DFT results

Compound  Symmetry  System  Functional  Remark  Result  measured
LaTaO4  I-4m2  +1% uniaxial strain along [110]  GGA-PBEsol  -  avg. transverse strain ε<sub>T</sub> -0.416 %  -
Ag<sub>3</sub>Pb<sub>3</sub>AsP<sub>2</sub>  No. 174  -  PET-OMAD-S (machine-learned potential)  -  average volume per atom 21 A^3/atom  -
Sr2Br3I  P-6m2  +2.25% biaxial strain in the (10-10) plane  GLLB-SC  -  hole effective mass (harmonic mean over directions) 2.867 m0  -
CoSO4  Cmcm  -  GGA-PBE  -  average volume per atom 12 A^3/atom  CoSO4 (Pnma): volume 11.45 Å³/atom (diffraction)
ordered Zr<sub>0.5</sub>Ti<sub>0.5</sub>O<sub>2</sub>  No. 12  +1.5% biaxial strain in the (010) plane, other dimensions held  GGA-PBEsol  -  lowest Γ-point phonon frequency excluding acoustic modes (imaginary reported as negative) 108.1 cm-1  -
Fe<sub>2</sub>CsP<sub>6</sub>O<sub>18</sub>  No. 8  -  PBE+U  -  formation energy per atom -2.5 eV/atom  -
AuPt<sub>3</sub>  No. 221  on the lattice of Ni3Au  MACE-MPA-0 (machine-learned potential)  -  lowest Γ-point phonon frequency excluding acoustic modes (imaginary reported as negative) 186.5 cm-1  -
zinc-blende ZnO  -  -  DFT-LDA  -  average volume per atom 11 A^3/atom  ZnO (P63mc): volume 11.90 Å³/atom (293 K, diffraction)
MoWTaP<sub>3</sub>  No. 8  -3% biaxial strain in the (100) plane, other dimensions held  DFT-LDA  -  mean density of states in a window of roughly ±0.2 eV centred on E<sub>F</sub> 0.458 states/eV per atom  -
ZrTi3Si4  Pm  -1.2% uniaxial strain along [100]  GGA-PBEsol  -  cell parameter a 4.995 Å; b 3.667 Å; c lattice constant 6.618 Å; mass per unit volume 4.756 g cm⁻³; mean nearest-neighbour distance 2.492 Å; shortest Ti–X distance (X in the first shell) 2.545 Å  -
ordered Al<sub>0.5</sub>In<sub>0.5</sub>GaO<sub>3</sub>  No. 164  +1.5% biaxial strain in the (10-10) plane  GGA-PBE  doubtful  hole effective mass (harmonic mean over directions) 1.585 m0  -
ordered Sn<sub>0.5</sub>Si<sub>0.5</sub>O<sub>2</sub>  No. 7  +2% biaxial strain in the (001) plane  TPSS  -  conduction-band effective mass 0.61 m0  -